Computed values

crystal & space group & system & expt. & theory & remark & result \\
\hline
LaRu$_{2}$Si$_{2}$ & I4/mmm, #139 & neutral La vacancy, 25-atom cell & - & PBEsol & - & near-Fermi-level density of states (DOS, window half-width ≈ 0.4 eV) 0.511 states/eV per atom \\
Th$_{2}$SbN$_{2}$ & I4/mmm, #139 & under -2% of biaxial strain in the (001) plane & - & PBEsol & - & near-Fermi-level density of states (DOS, window half-width ≈ 0.4 eV) 0.243 states/eV per atom \\
Ti$_{2}$CuAl & Cmmm, #65 & Ti-site Zr, 25% Zr & - & PBEsol & - & near-Fermi-level density of states (DOS, window half-width ≈ 0.4 eV) 0.923 states/eV per atom \\
TaSiC$_{2}$ & P6$_{3}$mc, #186 & - & - & rSCAN & - & near-Fermi-level density of states (DOS, window half-width ≈ 0.4 eV) 0.334 states/eV per atom \\
SrMn$_{2}$As$_{2}$ & P$\bar{3}$m1, #164 & - & SrMn2As2 (trigonal CaAl2Si2-type, P-3m1): ordered moment = 3.6 μB (for Mn, neutron diffraction) & r2SCAN & not the ground state & near-Fermi-level density of states (DOS, window half-width ≈ 0.4 eV) 0.719 states/eV per atom; spin polarisation of the electronic states near the Fermi level -31.78 %; maximum local spin moment 3.138 Bohr magnetons \\
Au3In & Pmmn & Ga substituting for In, 12.5% Ga & - & PBEsol & - & near-Fermi-level density of states (DOS, window half-width ≈ 0.4 eV) 0.305 states/eV per atom \\
Mo3Al8 & C2/m & neutral Mo vacancy (11-fold site), 33-atom cell & - & PBEsol & - & near-Fermi-level density of states (DOS, window half-width ≈ 0.4 eV) 0.288 states/eV per atom \\
LaAuAl$_{3}$ & I4mm, #107 & neutral N interstitial, 25-atom cell & - & PBEsol & - & near-Fermi-level density of states (DOS, window half-width ≈ 0.4 eV) 0.334 states/eV per atom \\
MoCr3B4 & Amm2 & neutral Cr vacancy (site 1 of 2), 24-atom cell & - & PBEsol & - & near-Fermi-level density of states (DOS, window half-width ≈ 0.4 eV) 0.573 states/eV per atom \\
Sn4S4SeTe3 & R3m & neutral S vacancy (site 1 of 2), 24-atom cell & - & LDA & - & near-Fermi-level density of states (DOS, window half-width ≈ 0.4 eV) 0.331 states/eV per atom \\
bcc Fe & Im-3m & Zn substituting for Fe, 1 in 32 & - & LDA & - & near-Fermi-level density of states (DOS, window half-width ≈ 0.4 eV) 1.022 states/eV per atom; spin polarisation of the electronic states near the Fermi level 24.09 %; total spin moment per cell 62.82 Bohr magnetons; maximum local spin moment 2.072 Bohr magnetons \\
HfTiN & Pmn2$_{1}$, #31 & neutral Hf antisite on the Ti site, 24-atom cell & - & r2SCAN & - & near-Fermi-level density of states (DOS, window half-width ≈ 0.4 eV) 0.437 states/eV per atom \\
Ba$_{2}$IrO$_{4}$ & I4/mmm, #139 & neutral native Ba interstitial, 35-atom cell & - & LDA & doubtful & near-Fermi-level density of states (DOS, window half-width ≈ 0.4 eV) 0.310 states/eV per atom \\
W2GeSi3 & Aem2 & - & - & r²SCAN+rVV10 & - & near-Fermi-level density of states (DOS, window half-width ≈ 0.4 eV) 0.107 states/eV per atom \\
W$_{2}$Mo$_{3}$Si$_{3}$ & Ibam, #72 & Si-site Bi (next to 4 Mo, 2 Si and 4 W), 16.7% Bi & - & SCAN & - & near-Fermi-level density of states (DOS, window half-width ≈ 0.4 eV) 0.606 states/eV per atom \\
HfSnS$_{4}$ & - & nanosheet & - & MS2 & - & near-Fermi-level density of states (DOS, window half-width ≈ 0.4 eV) 0.027 states/eV per atom \\
BaCuRuAs$_{2}$ & I$\bar{4}$m2, #119 & - & - & PBE & - & near-Fermi-level density of states (DOS, window half-width ≈ 0.4 eV) 0.767 states/eV per atom \\
ordered Hf$_{0.75}$Ti$_{0.25}$N & R$\bar{3}$m, #166 & N-site C (next to 6 Hf), 1 in 16 & - & PBE & - & near-Fermi-level density of states (DOS, window half-width ≈ 0.4 eV) 0.325 states/eV per atom \\
AuIn$_{2}$ & P4/nmm, #129 & neutral O interstitial, 24-atom cell & - & r²SCAN+rVV10 & - & near-Fermi-level density of states (DOS, window half-width ≈ 0.4 eV) 0.348 states/eV per atom \\
TaTi2Se6 & - & sheet & - & r²SCAN+SOC & - & near-Fermi-level density of states (DOS, window half-width ≈ 0.4 eV) 0.451 states/eV per atom \\
TaTiCo$_{6}$Al$_{4}$ & Pmm2, #25 & - & - & optB86b-vdW & - & near-Fermi-level density of states (DOS, window half-width ≈ 0.4 eV) 0.587 states/eV per atom; spin polarisation of the electronic states near the Fermi level 21.12 %; maximum local spin moment 0.553 Bohr magnetons \\
In$_{2}$NAs & R3m, #160 & neutral In vacancy (3-fold site), 52-atom cell & - & r2SCAN & - & near-Fermi-level density of states (DOS, window half-width ≈ 0.4 eV) 0.175 states/eV per atom \\
ordered Hf$_{0.2}$Ti$_{0.8}$N & R$\bar{3}$m, #166 & N-site S (site 3 of 3), 5% S & - & r2SCAN & - & near-Fermi-level density of states (DOS, window half-width ≈ 0.4 eV) 0.387 states/eV per atom \\
Zr3NbN4 & I4/mmm & neutral Zr vacancy (site 3 of 3), 32-atom cell & - & PBE & - & near-Fermi-level density of states (DOS, window half-width ≈ 0.4 eV) 0.387 states/eV per atom \\
Mg2AsH & P4/mmm & Te substituting for As, 1 in 8 & - & PBE & - & near-Fermi-level density of states (DOS, window half-width ≈ 0.4 eV) 0.066 states/eV per atom \\
LaAl$_{2}$Ge$_{2}$ & P$\bar{3}$m1, #164 & neutral La vacancy, under -1.5% of biaxial strain in the (0001) plane, 45-atom cell & - & PBEsol & - & near-Fermi-level density of states (DOS, window half-width ≈ 0.4 eV) 0.318 states/eV per atom \\
CaAg$_{2}$P$_{2}$ & I4/mmm, #139 & neutral P vacancy, 25-atom cell & - & PBE & - & near-Fermi-level density of states (DOS, window half-width ≈ 0.4 eV) 0.261 states/eV per atom \\
NbW$_{3}$Se$_{8}$ & Pmm2, #25 & neutral Se vacancy (site 4 of 4), 24-atom cell & - & r²SCAN+D3(BJ) & doubtful: the average over energy may be far from the value at the Fermi level itself, and can even change the other way & near-Fermi-level density of states (DOS, window half-width ≈ 0.4 eV) 0.152 states/eV per atom \\
Al4N3P & P3m1 & neutral N vacancy (site 1 of 3), 32-atom cell & - & PBEsol & - & near-Fermi-level density of states (DOS, window half-width ≈ 0.4 eV) 0.142 states/eV per atom \\
L12 Ti$_{3}$Al & Pm$\bar{3}$m, #221 & - & - & PBEsol & - & near-Fermi-level density of states (DOS, window half-width ≈ 0.4 eV) 1.118 states/eV per atom \\
ordered Zr$_{0.25}$Ti$_{0.75}$Si$_{2}$ & C222, #21 & neutral Ti vacancy (site 1 of 2), 24-atom cell & - & PBE & - & near-Fermi-level density of states (DOS, window half-width ≈ 0.4 eV) 0.444 states/eV per atom \\
ZrTi2N3 & P-3m1 & neutral Zr-on-Ti antisite, 24-atom cell & - & optB88-vdW & - & near-Fermi-level density of states (DOS, window half-width ≈ 0.4 eV) 0.382 states/eV per atom \\